formula & space group & system & theory & V/N [A^3/atom] & experimental value \\
\hline
GaAlO3 & Pm-3m & - & AM05 & 10 & - \\
trigonal WMo2 & P-3m1, no. 164 & - & r²SCAN+rVV10 & 16 & - \\
hexagonal TaCr5N6 & P-6m2, no. 187 & +3% (0001) biaxial strain & MACE-MPA-0 (machine-learned potential) & 9 & - \\
AgCu2Sn & Pmm2 & - & GGA-PBEsol & 15 & - \\
trigonal CoAgCu & P3m1, no. 156 & - & MACE-MPA-0 (machine-learned potential) & 14 & - \\
orthorhombic NbO2 & Pbca, no. 61 & +1% (001) biaxial strain & GGA-PBE & 11 & unstrained NbO2 (I41/a): volume = 11.69 Å³/atom (diffraction) \\
orthorhombic Ga4As3Bi & Pmm2, no. 25 & - & SevenNet-0 (machine-learned potential) & 26 & - \\
B2 AuZn & Pm-3m, no. 221 & - & LDA & 15 & volume = 16.23 Å³/atom (diffraction) \\
tetragonal Fe2CoPd & P4/mmm, no. 123 & -1.2% (001) biaxial strain & PET-OMat-S (machine-learned potential) & 13 & - \\
orthorhombic SbGaS2Te & Imm2, no. 44 & 2 GPa & r²SCAN & 28 & - \\
tetragonal Rh2Ni3Al10 & P4/mmm, no. 123 & +3% (001) biaxial strain & PET-OMat-S (machine-learned potential) & 17 & - \\
hexagonal Ta2NbN3 & P-6m2, no. 187 & uniaxial strain ∥ [1-100]: +0.8% & GGA-PBE & 11 & - \\
tetragonal DyYNi4Si4 & P4/mmm, no. 123 & - & GGA-PBE & 15 & - \\
rhombohedral InBPSb & R3m, no. 160 & - & PBEsol+D3(BJ) & 21 & - \\
HfZrN2 & P-6m2 & +1.6% biaxial strain in the (0001) plane & LDA & 12 & - \\
cubic Na3SbO4 & I-43m, no. 217 & - & MACE-MPA-0 (machine-learned potential) & 15 & Na3SbO4 (P2/c): volume = 12.21 Å³/atom (diffraction) \\
rhombohedral Bi2P2Se3 & R-3m, no. 166 & - & RPBE & 27 & - \\
orthorhombic Fe3CoNi8 & Pmmm, no. 47 & -2.4% (001) biaxial strain & GGA-PBEsol & 10 & - \\
rhombohedral Sn2Pb3Si3 & R3m, no. 160 & - & PET-OMAD-S (machine-learned potential) & 31 & - \\
MoWS4 & P-6m2 & - & rev-vdW-DF2 & 18 & - \\
cubic CsLiCrO4 & F-43m, no. 216 & -3% (111) biaxial strain & GGA-PBE & 19 & - \\
monoclinic Rb2Cr2O7 & C2/c, no. 15 & - & PET-OMat-S (machine-learned potential) & 19 & volume = 17.69 Å³/atom (diffraction) \\
Sn2PbSi5 & Cmm2 & +1% biaxial strain in the (001) plane & r²SCAN & 26 & - \\
monoclinic B6AlSb7 & Cm, no. 8 & uniaxial strain ∥ [100]: +2.4% & GGA-PBE & 20 & - \\